First-principles data

| compound | symmetry | case | experimental value | functional | remark | result |
|---|---|---|---|---|---|---|
| Ga4NP3 | P3m1 | +1% uniaxial strain along [1-100] | - | DFT (r2SCAN) | - | optical reflectivity at a wavelength of 589 nm 27.64 %; optical constant n at 589 nm 3.206; k at 589 nm 0.181; optical constant n at 193 nm 1.885; k at 193 nm 2.779 |
| HgPb3Se2Te2 | Cmmm | biaxially strained by +2.4% in the (010) plane | - | vdW-DF2 | doubtful | elastic strain energy 10.03 meV/atom |
| AuZn2Sn | P4/mmm | - | - | DFT (r2SCAN) | - | elastic constant C44 -7.94 GPa |
| Hf3C2N | P-3m1 | - | - | hybrid DFT (HSE06) | - | bulk modulus K 258 GPa |
| CsCdH3 | Pm-3m | - | - | DFT-PBEsol | - | cell volume per atom 15.2 Å^3/atom |
| Hg4STe3 | P3m1 | - | - | PET-OMat-S (machine-learned potential) | - | bulk modulus K 36 GPa |
| TmZnSn | P6_3/mmc | - | - | DFT-PBEsol | - | mass per unit volume 8.940 g/cm³; mean nearest-neighbor separation 2.845 Å; lattice parameter along the a axis 4.617 Å; cell length c 7.106 Å; average distance from the Sn site to its 3 nearest neighbors 2.665 Å |
| Hg4S3Te | Pm | - | - | PET-OMat-S (machine-learned potential) | - | cell volume per atom 29.4 Å^3/atom |
| thortveitite-type Sc2Ge2O7 | - | - | - | DFT-PBEsol | - | median optical excitation energy 8.471 eV |
| Sc2Te3 | Fddd | - | volume 29.41 Å³/atom (298 K, diffraction) | DFT-PBEsol | - | cell volume per atom 28.6 Å^3/atom |
| B2 IrAl | Pm-3m | +1% uniaxial strain along [110] | - | DFT (LDA) | doubtful | D(E) averaged from about 0.2 eV below to about 0.2 eV above EF 0.325 states/eV per atom; mean Fermi speed 4.030 10⁵ m/s |
| Sr8Ir4Fe3Co | R3m | - | - | rVV10 | doubtful: it includes the strain energy of another functional's geometry | formation energy per atom -0.12 eV per atom |
| Lu2Br5 | P21/m | +1.5% uniaxial strain along [010] | - | HSE06+D3(BJ) | - | cell volume per atom 27.1 Å^3/atom |
| Co7Ni2Cu | P3m1 | - | - | MVS | - | net magnetization 1.41 μB per atom |
| Sr2OTe | P4/nmm | under an applied pressure of 4 GPa | - | evGW0@r²SCAN | - | onset of the high-absorption region (α ≥ 10/μm) 4.393 eV; optical reflectivity at a wavelength of 589 nm 14.14 %; optical constant n at 589 nm 2.205; k at 589 nm 0.000; optical constant n at 193 nm 2.448; k at 193 nm 1.347 |
| LaBr3 | R-3 | on the lattice of YBr3 | - | DFT (LDA) | - | bulk modulus K 14 GPa |